DFT results

Task: estimate the PET-MAD-S 1.6 (machine-learned potential) result for AgCuGeS2Te (space group Cm, #8).
Answer: shear modulus (Hill average) 19.32 GPa, Young's modulus (Hill average) 52.04 GPa, Poisson's ratio (Hill average) 0.347, longitudinal speed of sound in a polycrystal 3.964 km/s, transverse speed of sound in a polycrystal 1.919 km/s and elastic Debye temperature 225.8 K

Q: What does GGA-PBEsol give for ZrPd6Sb (space group P4/mmm)?
A: The density of states within about 0.2 eV of the Fermi level is 0.462 states/eV per atom, the shear modulus (Hill average) is 66.93 GPa, the Young's modulus (Hill average) is 179.1 GPa, the elastic constant C11 is 280.0 GPa, the elastic constant C12 is 119.1 GPa and the elastic constant C13 is 149.5 GPa.

Q: What does PET-MAD-S 1.6+D3(BJ) (machine-learned potential) give for PdSrBr6 (space group R-3m, #166) (remark: doubtful: it relaxed to a cell whose proportions differ from the given one's by over 8%)?
A: The volume is 30.8 Å³ per atom.

Q: What does rev-vdW-DF2+SOC give for L21 Co2MnGe (ε_[111] = -0.8%, uniaxial)?
A: The magnetic moment is 1.25 μB per atom.
As measured, unstrained Co2MnGe (Fm-3m) has a saturation moment per atom of 1.25 μB (polycrystal, 4.2 K, magnetisation at 70 kOe).